Calculated properties

Crystal & Symmetry & Case & Functional & Remark & Result & experiment \\
\hline
antiferrodistortive SrTiO3 & - & +1.5% shear, axes [110] and [001] & PBEsol & doubtful & harmonic mean of the directional hole effective masses 1.479 m_0 & - \\
monoclinic Mn2SeTe & Cm & +2% isotropic strain within the (010) plane & HSEsol & - & calculated electronic band gap 2.24 eV & Mn2SeTe (alloy, P63mc): band gap = 2.7 eV (film, UV-visible optical transmission) \\
InAl2GaO6 & R3 & - & LDA & - & lattice parameter along the a axis 4.981 Å; cell length c 13.22 Å; density ρ 5.864 g/cm^3; mean nearest-neighbour distance 1.896 Å & - \\
trigonal SnSi5 & P3m1 & in the unit cell of GeSi5 & LDA & - & electronic density of states near the Fermi level (within about 0.2 eV) 0.117 states/eV per atom & - \\
PtRu3GeSi3 & Pm & - & LDA & - & E_form -0.55 eV atom⁻¹ & - \\
nitratine (NaNO3) & - & -1.5% isotropic strain within the (11-20) plane & PET-OMAD-S (machine-learned potential) & - & V/N 12.2 Å³ per atom & unstrained NaNO3 (R-3c): volume = 12.48 Å³/atom (293 K, diffraction) \\
ScInN2 & R-3m & -1.5% uniaxial strain along [0001] & HSE03 & - & calculated smallest direct gap 3.606 eV & - \\
tetragonal Ba2TaRuO6 & P4/mmm & - & rev-vdW-DF2 & - & electronic density of states near the Fermi level (within about 0.2 eV) 0.350 states/eV per atom; spin polarisation near the Fermi level -19.79 %; highest spin moment of any atom 0.580 Bohr magnetons & - \\
rhombohedral In3AlPAs3 & R3m & +0.75% isotropic strain within the (0001) plane & LDA & - & strain energy per atom 1.179 meV per atom; half-trace of the in-plane stress tensor (compression negative) 1.002 GPa & - \\
rhombohedral TaVS2 & R-3m & - & SevenNet-l3i5 (machine-learned potential) & doubtful: it relaxed to a cell whose proportions differ from the given one's by over 8% & lowest Γ-point phonon frequency excluding acoustic modes (imaginary reported as negative) -105.7 cm-1 & - \\
hexagonal AlSn & P63/mmc & - & WC & - & electronic density of states near the Fermi level (within about 0.2 eV) 0.451 states/eV per atom; mean magnitude of the group velocity on the Fermi surface 10.70 10⁵ m/s & - \\
tetragonal Sr2VNbO6 & P4/mmm & -2.25% isotropic strain within the (001) plane & PBE & - & electronic density of states near the Fermi level (within about 0.2 eV) 0.319 states/eV per atom; spin polarisation near the Fermi level 47.49 %; highest spin moment of any atom 1.089 Bohr magnetons; strain energy per atom 13.43 meV per atom; half-trace of the in-plane stress tensor (compression negative) -7.767 GPa & - \\
orthorhombic SnGe9 & Imm2 & - & PBEsol & - & E_form 0.02 eV atom⁻¹ & - \\
gamma-InSe & R3m & - & PBE+D3(BJ) & - & lowest Γ-point phonon frequency excluding acoustic modes (imaginary reported as negative) 38.54 cm-1 & - \\
hexagonal ZrCo3B2 & P6/mmm & +2% uniaxial strain parallel to [11-20] & PBEsol & doubtful & strain energy per atom 3.489 meV per atom & - \\
TiRuNi2Si8 & Cmmm & at 8 GPa & PBEsol & - & lattice parameter along the a axis 6.876 Å; b-axis length 12.94 Å; cell length c 3.622 Å; density ρ 5.060 g/cm^3; mean nearest-neighbour distance 2.325 Å; shortest Ti nearest-neighbour distance 2.518 Å & - \\
β-Hg2MoO4 & - & +0.8% uniaxial strain parallel to [001] & r²SCAN+D3(BJ) & - & lattice parameter along the a axis 5.148 Å; b-axis length 8.950 Å; cell length c 10.92 Å; density ρ 7.549 g/cm^3; mean nearest-neighbour distance 1.891 Å; shortest Hg nearest-neighbour distance 2.174 Å & Hg2MoO4 (P21/c): a = 5.113, b = 9.018, c = 10.86 Å (diffraction, on the paper's own axes) \\
trigonal Mg3SeTe2 & P3m1 & -1% isotropic strain within the (0001) plane & PBEsol & - & perpendicular strain ε_⊥ along the (0001) normal 0.844 % & - \\
Ti3GaO6 & R3 & - & SevenNet-l3i5 (machine-learned potential) & - & elastic modulus C44 36.59 GPa & - \\
V3Ga & P63/mmc & - & LDA & doubtful: it includes the strain energy of another functional's geometry & E_form -0.07 eV atom⁻¹ & - \\
tetragonal Sc2AgCuCl8 & P-4 & +3% isotropic strain within the (110) plane & PBEsol & - & cell length c 10.91 Å; density ρ 2.655 g/cm^3; mean nearest-neighbour distance 2.333 Å; shortest Sc nearest-neighbour distance 2.341 Å; longest Sc bond length in the first coordination shell 2.353 Å; perpendicular strain ε_⊥ along the (110) normal -2.831 % & - \\
monoclinic CdMgV2O7 & C2 & - & LDA & doubtful & harmonic mean of the directional hole effective masses 2.281 m_0 & - \\
NbSnSe4 & - & sheet & WC & - & electron work function 5.37 eV & - \\
cubic Ag3Pt & Pm-3m & +2.25% isotropic strain within the (001) plane & PBEsol & doubtful & electronic density of states near the Fermi level (within about 0.2 eV) 0.279 states/eV per atom & - \\